Calculated properties

## Zr₂TaC₃ [P3̄m1], (101̄0) slab, 5.6 Å thin film
PBEsol results
E_vac − EF: 3.56 eV

## Si₂CGe [R3m], (112̄0) slab, 6.9 Å thin film
PBE results
surface energy γ: 0.53 J m-2

## Li2AgP [P63/mmc], Zn substituting for Ag, 1 in 6
PBE results
electronic density of states near the Fermi level (within about 0.4 eV): 0.102 states/eV per atom

## chalcopyrite copper indium selenide [I4̄2d]
PBEsol results
cell volume per atom: 24.1 Å^3/atom
lab value: volume 24.30 Å³/atom (293 K, diffraction)

## rock-salt AgCl [Fm-3m]
LDA results
remark: doubtful: it includes the strain energy of another functional's geometry
E_f: -0.44 eV per atom
lab value: formation enthalpy -127.1 kJ/mol (chlorargyrite, 298.15 K)

## gallium sesquioxide (Ga₂O₃), slab model of the (100) surface, approximately 12 Å thick, with Al on the outermost Ga sites
LDA results
calculated direct band gap: 2.430 eV

## NbWMo₂ [Cmm2], (010) slab, 9.1 Å thin film
PBEsol results
E_vac − EF: 4.27 eV

## In3GaS4 [P3m1]
r2SCAN+rVV10 results
calculated maximum gap around the Fermi energy: 1.213 eV
calculated ε(lowest unoccupied) − ε(highest occupied): 1.213 eV

## GeSi₂ [P3m1]
r2SCAN results
remark: doubtful: it includes the strain energy of another functional's geometry
E_f: 0.02 eV per atom

## TiSTe [P3m1], atomically thin sheet, layer count 4
LDA results
remark: doubtful
E_vac − EF: 5.39 eV

## ScInO₃ [R3c]
MACE-MPA-0 (machine-learned potential) results
E_f: -2.68 eV per atom

## sodium iron arsenide (NaFeAs) [P4/nmm], (100) slab, 5.8 Å thin film
LDA results
remark: doubtful: it includes the strain energy of another functional's geometry
surface energy γ: 1.18 J m-2